Calculated properties

Calculations on Cd3Lu (space group Fm-3m, #225) (at p = 3 GPa) with DFT-r2SCAN yield a volume of 21 Å³/atom. In experiments on Cd3Lu (Cmcm) at ambient pressure, the volume is 22.39 Å³/atom (diffraction).